Calculated properties

GaAl2As3 (P3m1), -1.6% uniaxial strain along [1-100]; MS2; hole conductivity effective mass (directional harmonic mean): 0.215 m_0; ΔE vs. the undeformed cell: 2.205 meV/atom; longitudinal stress in uniaxial tension (+) or compression (−): -1.886 GPa
TaAgO$_3$ (Pm-3m, no. 221); GGA-PBE; hole conductivity effective mass (directional harmonic mean): 1.639 m_0
Mo$_2$W$_2$Ta (Cm, no. 8); EAM (force field) (remark: without LO-TO splitting); highest optical phonon frequency at Γ: 243 cm⁻¹
FePt2Cu (Pmmm), +1% uniaxial strain along [010]; GGA-PBEsol; electronic density of states near the Fermi level (within about 0.4 eV): 0.736 states/eV per atom; maximum site-projected spin moment: 3.076 Bohr magnetons; ΔE vs. the undeformed cell: 0.690 meV/atom; longitudinal stress in uniaxial tension (+) or compression (−): 1.662 GPa
Cd2SSe (P-4m2); GGA-PBEsol; a-axis lattice constant: 4.204 Å; c: 5.943 Å; density: 5.311 g/cm³; mean distance to the closest neighbouring atom: 2.554 Å; min. S–1NN distance: 2.533 Å; largest S–ligand distance in the first coordination shell: 2.533 Å
Cu$_3$AgPt (R3m, no. 160), +2.4% (11-20) biaxial strain; EAM (force field); atomic volume: 13.9 A^3/atom
CrMo$_2$TiB$_4$ (Amm2, no. 38), +1% (100) biaxial strain; GGA-PBE; a-axis lattice constant: 6.051 Å; b-axis length: 3.150 Å; c: 8.415 Å; density: 6.937 g/cm³; mean distance to the closest neighbouring atom: 2.049 Å; min. Mo–1NN distance: 2.292 Å
filled skutterudite Fe$_4$LaSb$_{12}$; GGA-PBEsol; a-axis lattice constant: 9.054 Å; density: 8.159 g/cm³; mean distance to the closest neighbouring atom: 2.566 Å; vs expt.: a = 9.139 Å (filled skutterudite)
Zr$_2$SSe$_2$Te (P3m1, no. 156); DFT-LDA; electronic density of states near the Fermi level (within about 0.4 eV): 0.484 states/eV per atom
PdCo$_2$Fe$_2$ (I4mm, no. 107), +0.75% (100) biaxial strain; DFT-LDA; electronic density of states near the Fermi level (within about 0.2 eV): 0.840 states/eV per atom; spin polarisation of the electronic states near the Fermi level: -32.27 %; maximum site-projected spin moment: 2.635 Bohr magnetons; ΔE vs. the undeformed cell: 1.245 meV/atom; average in-plane stress (tensile positive): 2.441 GPa
Ti$_5$TlSe$_8$ (C2/m, no. 12), P = 2 GPa; DFT-LDA; atomic volume: 19.3 A^3/atom; vs expt.: Ti5TlSe8 (C2/m) at ambient pressure: volume 21.22 Å³/atom (diffraction)
CuAu-ordered Ga$_{0.5}$Al$_{0.5}$N, -1% uniaxial strain parallel to [001]; GW (G0W0@PBE); calculated band-gap energy: 4.35 eV
tetragonal WO$_3$ (P4/ncc, no. 130); PET-OMat-S (machine-learned potential) (remark: doubtful); total energy with respect to the P21/c structure: -0.50 meV/atom
Cr3TaCN3 (P3m1); GGA-PBEsol; lowest zone-center optical phonon frequency (negative if imaginary): 148.4 cm⁻¹
ordered Hf$_{0.6}$Zr$_{0.4}$N (C2/m, no. 12); SevenNet-0 (machine-learned potential); enthalpy of formation: -1.76 eV per atom
In3GaAs4 (Cm); PET-OMat-S (machine-learned potential); atomic volume: 28.1 A^3/atom
AsSbSe$_3$ (R3m, no. 160); PBE+D3(BJ); G$_{VRH}$: 28.63 GPa; E$_{Hill}$: 70.37 GPa; single-crystal elastic constant C11: 104.2 GPa; single-crystal elastic constant C12: 26.87 GPa; single-crystal elastic constant C13: 25.84 GPa
AlGaO$_3$ (R3m, no. 160), under biaxial strain of +2% in the (0001) plane, other dimensions fixed; PBE+D4; m$_e$*: 0.29 m_0
PbBi2RuO6 (Pmm2); PBEsol+U; electronic density of states near the Fermi level (within about 0.2 eV): 0.240 states/eV per atom
CrVPr$_2$O$_6$ (P4/mmm, no. 123); GGA-PBE; a-axis lattice constant: 3.868 Å; c: 7.785 Å; density: 6.853 g/cm³; mean distance to the closest neighbouring atom: 2.092 Å
ZnS (P3m1); rSCAN; calculated band-gap energy: 2.55 eV; vs expt.: ZnS (phase not stated): band gap 3.8 eV (298 K)
ordered Ga$_{0.2}$Al$_{0.8}$As (R3m, no. 160), lattice fixed to that of GaAl$_4$P$_5$; HSE; calculated smallest direct gap: 2.776 eV
MgSiO3 (C2/m), +3% biaxial strain in the (100) plane, other dimensions held; rigid-ion Morse (force field); ΔE vs. the undeformed cell: 22.06 meV/atom; average in-plane stress (tensile positive): 10.72 GPa
ordered Sc$_{0.6}$In$_{0.4}$N (R-3m, no. 166), -1.6% (0001) biaxial strain; GGA-PBEsol; a-axis lattice constant: 3.170 Å; c: 39.51 Å; density: 6.295 g/cm³; mean distance to the closest neighbouring atom: 2.244 Å; min. In–1NN distance: 2.289 Å; largest In–ligand distance in the first coordination shell: 2.291 Å
hexagonal close-packed Ti; GGA-PBE; atomic volume: 17.4 A^3/atom; vs expt.: volume 17.66 Å³/atom (diffraction)
Ge$_2$VSbTe$_5$ (P3m1, no. 156); rev-vdW-DF2; electronic density of states near the Fermi level (within about 0.2 eV): 0.445 states/eV per atom; spin polarisation of the electronic states near the Fermi level: 90.53 %; maximum site-projected spin moment: 2.106 Bohr magnetons
beta-NiMn; GGA-PBEsol; density: 7.981 g/cm³; mean distance to the closest neighbouring atom: 2.486 Å; a-axis lattice constant: 2.870 Å; average Ni-site bond length (8 nearest neighbors): 2.486 Å; vs expt.: a = 2.97 Å (β, cubic, powder, precipitate isolated from aged Fe-Ni-Mn martensite, X-ray diffraction)
SnNiCu$_2$ (Pmmn, no. 59), under biaxial strain of +4.5% in the (001) plane, other dimensions fixed; GGA-PBE; electronic density of states near the Fermi level (within about 0.2 eV): 0.505 states/eV per atom; ΔE vs. the undeformed cell: 42.73 meV/atom; average in-plane stress (tensile positive): 9.335 GPa
Mn$_2$La$_2$I (P-6m2, no. 187), [1-100]–[0001] shear strain: +4.5%; GGA-PBEsol (remark: doubtful); mean distance to the closest neighbouring atom: 2.769 Å; min. I–1NN distance: 3.338 Å; largest I–ligand distance in the first coordination shell: 3.515 Å
SnTiBa$_2$O$_6$ (Fm-3m, no. 225), P = 8 GPa; GGA-PBE; calculated band-gap energy: 2.99 eV
fluorite-type LaH$_2$ (Fm-3m, no. 225); GGA-PBE; electronic density of states near the Fermi level (within about 0.2 eV): 0.328 states/eV per atom; mean magnitude of the group velocity on the Fermi surface: 4.956 10⁵ m/s; G$_{VRH}$: 33.61 GPa; E$_{Hill}$: 85.47 GPa; single-crystal elastic constant C11: 89.33 GPa; single-crystal elastic constant C12: 48.88 GPa
Hg5S2Se3 (I-4m2); PET-OMat-S (machine-learned potential); single-crystal elastic constant C44: 22.55 GPa; Hill-averaged Poisson ratio: 0.342; polycrystalline P-wave velocity: 2.918 km s⁻¹; isotropic aggregate V$_S$: 1.430 km s⁻¹; θ$_D$ from the mean sound velocity: 155.2 K